First-principles data

When Cd6BeS7 (R3m) is calculated with PBEsol, the formation energy per atom is -0.64 eV atom⁻¹.
When Ag2HgGeS4 (I-42m) is calculated with PET-OMat-S (machine-learned potential), the V/N is 23.8 Å³ per atom.
When tetragonal strontium carbide (I4/mmm) (-3% (001) biaxial strain) is calculated with r2SCAN, the V/N is 18.1 Å³ per atom. As measured, unstrained SrC2 (I4/mmm) has a volume of 19.09 Å³/atom (diffraction).
We ran HSE06 on AuSn2 (R-3m) (remark: doubtful) and found that its V/N is 25.2 Å³ per atom. In the lab, AuSn2 (Pbca) shows a volume of 23.72 Å³/atom (diffraction).
We ran HSE06 on Ga2Al2NSb3 (Cm) and found that its formation energy per atom is -0.09 eV atom⁻¹.
When BaSrCdP2 (Cmc2_1) is calculated with PBEsol, the formation energy per atom is -0.96 eV atom⁻¹.
When cubic lanthanum aluminate is calculated with r2SCAN, the static dielectric constant ε0 is 32.0. Experiment gives LaAlO3 (phase not stated) a static permittivity of 24.2 (77 K, microwave).
When zinc indate (ZnIn2O4) (Cmcm) is calculated with PBEsol+D3 (remark: doubtful: it includes the strain energy of another functional's geometry), the formation energy per atom is -1.58 eV atom⁻¹.
We ran r2SCAN on NiAs-type AlAs (P63/mmc) (+2% uniaxial strain along [0001]) and found that its unit-cell edge length a is 3.738 Å, its unit-cell parameter c is 6.020 Å, its density ρ is 4.646 g/cm3, its average nearest-neighbor distance is 2.631 Å, its shortest Al–neighbor distance in the first coordination shell is 2.631 Å and its longest Al–neighbour distance in the first coordination sphere is 2.631 Å. Experiment gives unstrained AlAs (phase not stated) a density of 3760 kg/m³ (4 K).
We ran WC on lithium aluminum telluride (LiAlTe2) (P3m1) and found that its V/N is 26.1 Å³ per atom.
When Mn2FeSi (P4/mmm) (on the lattice of Mn2FeZn) is calculated with LDA, the magnetic moment is 0.89 μB per atom.
When Ba4N2HBr (R-3m) is calculated with HSE06, the calculated bandgap is 2.00 eV.